DFT results

Q: What does PBE+U give for Ba4TiMn3O12 (space group Cmmm)?
A: The volume per atom is 12.8 Å³ per atom.

Q: What does r²SCAN give for A15 Ti3Ir (-1% (111) biaxial strain)?
A: The a-axis lattice constant is 5.001 Å, the calculated density is 8.920 g cm⁻³, the avg. NN distance r_NN is 2.562 Å, the minimum first-shell distance around Ti is 2.504 Å, the longest Ti bond length in the first coordination shell is 3.134 Å and the strain perpendicular to the (111) plane is 2.069 %.
Experimentally, unstrained Ti3Ir (A15, Pm-3n) has a = 5.01 Å.

Task: estimate the GGA-PBEsol result for Cr3GaO (space group Pm-3m).
Answer: calculated density 7.407 g cm⁻³, avg. NN distance r_NN 2.049 Å, a-axis lattice constant 3.784 Å and ⟨d⟩ from the O site to its 6 NNs 1.892 Å

Task: estimate the rVV10 result for AlB3N4 (space group R3m) (at 1.5 GPa).
Answer: calculated direct band gap 0.540 eV

Task: estimate the r²SCAN result for L12 Ni3Fe (space group Pm-3m).
Answer: elastic Debye temperature θ_D 523.3 K
When Ni3Fe (phase not stated) is measured, the Debye temperature is 400 K (calorimetric, approximate value, specific heat).

Task: estimate the r²SCAN result for TiN.
Answer: DOS near E_F (about ±0.2 eV) 0.397 states/eV per atom and Fermi velocity averaged over the Fermi surface 7.446 10⁵ m/s

Q: What does r²SCAN give for InGa2Sb3 (space group I-4m2) ((100) plane strained biaxially by +2.4%, remaining dimensions unchanged)?
A: The avg. NN distance r_NN is 2.734 Å, the minimum first-shell distance around Ga is 2.707 Å and the longest Ga bond length in the first coordination shell is 2.734 Å.

Task: estimate the PET-OMat-S (machine-learned potential) result for Sn4GeS3Te2 (space group R3m).
Answer: ΔE_f -0.29 eV atom⁻¹

Task: estimate the HSE06 result for half-Heusler LuNiBi.
Answer: calculated E_gap 0.21 eV

Task: estimate the optB88-vdW result for ZrHfC2 (space group Pmmn) (remark: doubtful: it includes the strain energy of another functional's geometry).
Answer: ΔE_f -1.09 eV atom⁻¹

Task: estimate the rSCAN result for Ge3Br2I4 (space group P-3m1) (+2% biaxial strain in the (0001) plane).
Answer: calculated E_gap 1.43 eV

Task: estimate the GGA-PBE result for wurtzite CdTe ((0001) plane strained biaxially by -3%, remaining dimensions unchanged).
Answer: hole eff. mass (directional harmonic avg.) 0.173 m_0, E(ε) − E(0) 19.15 meV atom⁻¹ and avg. in-plane stress (+ = tension) -2.814 GPa
As measured, unstrained CdTe (F-43m) has a hole mass of 0.72 mₑ (of the heavy hole).

Q: What does PET-OMAD-S (machine-learned potential) give for Cd3S2Se (space group P3m1) (+1.5% biaxial strain in the (0001) plane, other dimensions held)?
A: The E(ε) − E(0) is 4.542 meV atom⁻¹ and the avg. in-plane stress (+ = tension) is 1.814 GPa.

Task: estimate the GGA-PBEsol result for ZrSiC2 (space group R3m).
Answer: calculated direct band gap 0.971 eV

Task: estimate the LDA result for Ta (space group Im-3m).
Answer: DOS near E_F (about ±0.2 eV) 1.375 states/eV per atom and Fermi velocity averaged over the Fermi surface 5.889 10⁵ m/s

Task: estimate the PW91 result for ScInO3 (space group R3c) (on the lattice of ScBiO3) (remark: doubtful).
Answer: hole eff. mass (directional harmonic avg.) 0.873 m_0

Q: What does HSE06@PBE give for ZrSnS3Se (space group P3m1) (+1.5% (0001) biaxial strain)?
A: The calculated direct band gap is 2.003 eV.

Task: estimate the revPBE result for Ti4VCN4 (space group Immm).
Answer: calculated E_gap 0.00 eV

Q: What does GGA-PBEsol give for SrHfC4 (space group C2/m)?
A: The D(E_F) is 0.251 states/eV per atom, the G_H is 50.56 GPa and the Hill-averaged Young's modulus is 132.1 GPa.

Q: What does GGA-PBE give for Ag2TaNbO6 (space group R3)?
A: The hole eff. mass (directional harmonic avg.) is 1.826 m_0.

Task: estimate the PBE+D3(BJ) result for K4Ga4SSe7 (space group P3m1).
Answer: volume per atom 29.4 Å³ per atom

Task: estimate the GGA-PBEsol result for CoCuNi (space group P3m1) (using the CoPdNi cell parameters).
Answer: avg. NN distance r_NN 2.506 Å and ⟨d⟩ from the Cu site to its 12 NNs 2.592 Å

Q: What does GGA-PBEsol give for a sheet of Hf2TiSnS8 (+1.6% biaxial strain in its plane)?
A: The EA is 5.80 eV.

Q: What does LDA give for HgZnS2 (space group Cm) (-3% uniaxial strain along [010])?
A: The hole eff. mass (directional harmonic avg.) is 0.217 m_0, the E(ε) − E(0) is 3.898 meV atom⁻¹ and the σ_uniaxial (tensile > 0) is -1.899 GPa.